Computed values

Calculations on calcite-type BFeO3 (space group R-3c, no. 167) with r2SCAN+U yield a volume of 9.0 Å³ per atom. Experimentally, BFeO3 (R-3c) has a volume of 8.95 Å³/atom (diffraction).
With r2SCAN meta-GGA, we obtain for Li2Ga2O(BO3)2 (space group Ama2) a density of 3.08 g/cm³, an energy above competing phases of 40 meV/atom and a cohesive energy of 5.51 eV/atom.
With r2SCAN meta-GGA, we obtain for BCa2Pd3 (space group R-3m, no. 166) a net magnetic moment of 0.00 μB per atom.
Calculations on hieratite (F6K2Si) with DFT (PBE) yield a shear modulus of 9 GPa and a Young's modulus of 23 GPa.